Crystal & Symmetry & System & experimental value & Functional & Atomic volume [Å³ per atom] \\
\hline
LiNbO2 & P63/mmc & +1% uniaxial strain along [11-20] & unstrained LiNbO2 (P63/mmc): volume = 9.66 Å³/atom (diffraction) & optPBE-vdW & 9.8 \\
BaLaNb2O6 & P4/mmm & - & - & HSE06 & 13.4 \\
PdO2 & P-3m1 & - & - & r²SCAN+rVV10 & 11.1 \\
InSb & - & - & volume = 33.85 Å³/atom (diffraction) & HISS+SOC & 34.3 \\
Zr2PdNi3Al2 & P3m1 & - & - & MACE-MPA-0 (machine-learned potential) & 15.4 \\
MgPb2I6 & C2/m & -3% uniaxial strain along [010] & - & PET-MAD-S 1.6+D3(BJ) (machine-learned potential) & 39.5 \\
Hf3TaN & Pm-3m & - & - & vdW-DF & 18.1 \\
Y2AgAuTe & P-6m2 & at 3 GPa & - & HISS & 25.6 \\